Calculated properties

Within BLYP, cubic RbBH₄ (No. 216) is found to have a cell parameter a of 7.166 Å.

NiB (No. 63) was studied in vdW-DF2, where its cell parameter a equals 3.083 Å, its b-axis lattice constant equals 7.430 Å and its unit cell dimension c equals 3.006 Å. When it is measured, a = 2.93 Å (oC8, on the paper's own axes).

ScAg2 (I4/mmm) was studied in r2SCAN+D3, where its cell parameter a equals 3.505 Å and its unit cell dimension c equals 8.857 Å. In experiments on it, a = 3.519, c = 8.992 Å (MoSi2 type).

Zr₂Co (No. 140) was studied in RPBE, where its cell parameter a equals 6.373 Å and its unit cell dimension c equals 5.590 Å. In experiments on it, a = 6.364, c = 5.518 Å (diffraction).

LaB₆ (No. 221) was studied in DFT-HSE06, where its cell parameter a equals 4.137 Å. In experiments on it, a = 4.153 Å (cubic, CsCl type).

magnesite (MgCO₃) was studied in vdW-DF2, where its cell parameter a equals 4.714 Å and its unit cell dimension c equals 15.276 Å. In the lab, it shows a = 4.637, c = 15.023 Å (calcite type).

KTP-type RbTiO(PO₄) was studied in vdW-DF-cx, where its cell parameter a equals 12.975 Å, its b-axis lattice constant equals 6.522 Å and its unit cell dimension c equals 10.551 Å. Experiment gives it a = 12.963, b = 6.503, c = 10.562 Å (293 K, diffraction, on the paper's own axes).

Within vdW-DF3-opt2, SmPd2Al3 (P6/mmm) is found to have a cell parameter a of 5.401 Å and a unit cell dimension c of 4.215 Å. Experiment gives SmPd2Al3 (P6/mmm) a = 5.397, c = 4.199 Å (single crystal, 20 K, single-crystal neutron diffraction).

Within DFT-r2SCAN, fcc Cs is found to have a cell parameter a of 7.926 Å.

Within DFT-HSE06, B1 AgCl is found to have a cell parameter a of 5.606 Å. When it is measured, a = 5.549 Å (chlorargyrite, rock salt, 299 K, X-ray diffraction).

Within DFT-PBEsol, AlB2-type ScB2 (P6/mmm) is found to have a cell parameter a of 3.126 Å and a unit cell dimension c of 3.485 Å. Experimentally, it has a = 3.148 Å (AlB2 type, X-ray powder diffraction).

Within AM05, B2 TiFe is found to have a cell parameter a of 2.914 Å. Experiment gives it a = 2.978 Å (bcc, 298 K).

rock salt CaS (No. 225) was studied in r2SCAN+D3, where its cell parameter a equals 5.661 Å. As measured, CaS (Fm-3m) has a = 5.695 Å (powder, 298 K).

Within r2SCAN+D4, Heusler Ni₂TiGa is found to have a cell parameter a of 5.816 Å. In experiments on it, a = 5.88 Å (diffraction).

Li₂B₄O₇ (No. 110) was studied in LAK, where its cell parameter a equals 9.461 Å and its unit cell dimension c equals 10.482 Å. Measurements on it find a = 9.475, c = 10.283 Å (single crystal).

Within vdW-DF2, LaTe₃ (No. 63) is found to have a cell parameter a of 4.597 Å, a b-axis lattice constant of 27.836 Å and a unit cell dimension c of 4.597 Å. Experimentally, LaTe3 (Cmcm) has a = 4.405, c = 4.42 Å (on the paper's own axes).

monoclinic CrS was studied in vdW-DF2, where its cell parameter a equals 4.137 Å, its b-axis lattice constant equals 5.953 Å, its unit cell dimension c equals 6.319 Å and its lattice angle β equals 106.13 degrees.

perovskite BaZrS₃ (No. 62) was studied in r2SCAN0, where its cell parameter a equals 7.102 Å, its b-axis lattice constant equals 9.998 Å and its unit cell dimension c equals 7.021 Å. Experimentally, BaZrS3 (Pnma) has a = 7.053, b = 9.973 Å (orthorhombic distorted perovskite (GdFeO3 type), powder, Pnma setting, X-ray diffraction, on the paper's own axes).

L21 Mn₂VAl was studied in DFT-r2SCAN, where its cell parameter a equals 6.055 Å. In the lab, Mn2VAl (Fm-3m) shows a = 5.897 Å (L2_1).

Within HSEsol, PdSe (P42/mbc) is found to have a cell parameter a of 11.516 Å and a unit cell dimension c of 6.987 Å. Measurements on PdSe (P42/mbc) find a = 11.565, c = 6.998 Å.

CsCdAuS₂ (No. 67) was studied in DFT (LDA), where its cell parameter a equals 6.367 Å, its b-axis lattice constant equals 13.469 Å and its unit cell dimension c equals 6.028 Å. When CsCdAuS2 (Cmme) is measured, a = 6.583, b = 14.055, c = 6.037 Å (diffraction, on the paper's own axes).

Within DFT-r2SCAN, Co2FeGa (Fm-3m) is found to have a cell parameter a of 5.669 Å. In the lab, it shows a = 5.737 Å.

Within MS2, orthorhombic LiGaS₂ is found to have a cell parameter a of 6.526 Å, a b-axis lattice constant of 7.838 Å and a unit cell dimension c of 6.235 Å. Experiment gives it a = 6.519, b = 7.872, c = 6.238 Å (diffraction, on the paper's own axes).

Within rev-vdW-DF2, zinc blende GaSb is found to have a cell parameter a of 6.178 Å. In experiments on GaSb (F-43m), a = 6.095 Å (sphalerite, 298 K).